DFT results

Within r²SCAN+rVV10, AuAlS2 [R-3m] is found to have a calculated E_gap of 1.9 eV.
uranium arsenide [R-3m] was studied in r²SCAN (remark: the magnetic order is undecided), where its magnetic moment per atom equals 1.4 μB per atom.
Within GGA-PBE, TmOCl [P4/nmm] (remark: 4f moments left out) is found to have a magnetic moment per atom of 0.0 μB per atom.
Sc3Cu4Sn3 [P3m1] was studied in r²SCAN, where its magnetic moment per atom equals 0.0 μB per atom.
Within r²SCAN, Rh3AgZn4 [P4/mmm] is found to have a magnetic moment per atom of 0.0 μB per atom.
LaEuMg [Fmmm] was studied in GGA-PBE, where its ρ equals 4.94 g/cm³, its ΔE vs. competing phases equals 105 meV atom⁻¹, its atomisation energy per atom equals 2.53 eV atom⁻¹ and its electronic DOS g(EF) equals 1.40 per eV per atom.
Cs13Fe2O5 [P222_1] was studied in r²SCAN, where its ρ equals 2.68 g/cm³, its ΔE vs. competing phases equals 70 meV atom⁻¹, its atomisation energy per atom equals 2.47 eV atom⁻¹ and its electronic DOS g(EF) equals 0.35 per eV per atom.
Within r²SCAN+rVV10, AgCoCl4 [P-1] is found to have a calculated smallest direct gap of 1.41 eV.
KCo2Se2 [I4/mmm] was studied in r²SCAN, where its largest atomic magnetic moment equals 2.06 μB, its magnetic polarization J equals 0.00 T and its min(E_non-FM) − EFM equals -2 meV per magnetic atom. In experiments on it, the ordered moment is 0.72 μB (single crystal, for Co, SQUID-VSM magnetisation).
Within r²SCAN, Ca2Rh3Al [R-3m] is found to have a formation energy of -0.7 eV atom⁻¹.
Within r²SCAN, CoRuO4 [I4_1md] (remark: the magnetic order is undecided) is found to have a magnetic moment per atom of 0.1 μB per atom.
YRh2Al3 [P6/mmm] was studied in r²SCAN, where its volume equals 17 Å3/atom.
Within GGA-PBE, LaFe3P [P4/nmm] is found to have a magnetic moment per atom of 0.0 μB per atom.
Within r²SCAN+rVV10, chloryl fluoride [P-1] is found to have a calculated E_gap of 3.3 eV.
K2PoO3 [Cm] was studied in an optimally tuned hybrid (PBE-based, with a spin-orbit correction), where its offset of the lowest direct gap above the band gap, calculated with the optimally tuned hybrid equals 0.54 eV.
Within HSE, AlRuO4 [P-42_1m] is found to have a calculated smallest direct gap of 1.54 eV.
ZnGa2SiN4 [I-4] was studied in HSEsol, where its calculated smallest direct gap equals 3.86 eV and its ρ equals 5.68 g/cm³.
Within r²SCAN with spin-orbit coupling, CsHgSbTe3 [P2_1/m] is found to have a VBM spin splitting (r2SCAN) of 0.000 meV, a r2SCAN-calculated Rashba SOC parameter α of the VB edge of 0.00 eV Å, a r²SCAN spin-splitting energy ΔE at the CBM of 0.000 meV, a r2SCAN Rashba coefficient αR at the CBM of 0.00 eV Å and a valley splitting energy at the top of the valence band with the r2SCAN meta-GGA of 0.000 meV.
strontium oxide [Pm-3m] was studied in r²SCAN+rVV10, where its ρ equals 5.84 g/cm³, its ΔE vs. competing phases equals 358 meV atom⁻¹ and its atomisation energy per atom equals 5.08 eV atom⁻¹. Experiment gives SrO (Fm-3m) a cohesive energy of 5.2 eV per atom (atomization enthalpy at 298 K, from measured heats, thermochemical cycle). Experiment gives SrO (cubic, Fm-3m) a density of 4.99 g/cm³ (single crystal, 300 K).
RbMnSb2 [I4/mmm] was studied in r²SCAN, where its formation energy equals -0.4 eV atom⁻¹.
Within GGA-PBE, TmPd4In3 [R-3m] is found to have a shear modulus G of 28.2 GPa and a Young's modulus E of 78 GPa.
yellow-phase rubidium lead iodide was studied in r²SCAN+rVV10, where its ρ equals 5.28 g/cm³, its ΔE vs. competing phases equals -15 meV atom⁻¹ and its atomisation energy per atom equals 2.81 eV atom⁻¹.
K2HfO3 [C2/m] was studied in r²SCAN, where its calculated smallest direct gap equals 4.74 eV.
GdFe6Ga6 [Immm] was studied in r²SCAN, where its largest atomic magnetic moment equals 7.20 μB, its magnetic polarization J equals 0.38 T, its abs((N_↑ − N_↓)/(N_↑ + N_↓)) at EF equals 45 % and its min(E_non-FM) − EFM equals -32 meV per magnetic atom. Experimentally, Gd0.076923Fe0.461538Ga0.461538 (alloy, Immm) has a saturation moment per atom of 0.34 μB (5 K, SQUID).
Within r²SCAN, PdUO4 [P2_1/c] is found to have a shear modulus G of 41 GPa and a Young's modulus E of 109 GPa.
Within r²SCAN, MnCrS2 [R-3m] is found to have a magnetic moment per atom of 0.0 μB per atom.
Within r²SCAN+rVV10, silver indium telluride [Ibam] is found to have a shear modulus G of 13.6 GPa and a Young's modulus E of 34.4 GPa.
Within r²SCAN, Ca6Co9Ni4Sb [I4/mcm] is found to have a magnetic moment per atom of 0.9 μB per atom.
Within r²SCAN, LuRhSe3 [Pnma] is found to have a magnetic moment per atom of 0.0 μB per atom.
Within HSE, magnesium fluorosilicate [R-3] is found to have a calculated E_gap of 10.4 eV.
CrSb2 [Pnnm] was studied in GGA-PBE, where its largest atomic magnetic moment equals 2.59 μB, its magnetic polarization J equals 0.00 T, its abs((N_↑ − N_↓)/(N_↑ + N_↓)) at EF equals 0.0 % and its min(E_non-FM) − EFM equals -154.3 meV per magnetic atom. When it is measured, the ordered moment is 1.94 μB (marcasite, for Cr, neutron diffraction). When CrSb2 (I4/mcm) is measured, the saturation moment per atom is 0.4 μB (saturation moment).
nickel ferrite [Pmma] was studied in r²SCAN+U, where its formation energy equals -1.5 eV atom⁻¹. As measured, NiFe2O4 (trevorite, Fd-3m) has a formation enthalpy of -258.1 kcal/mol.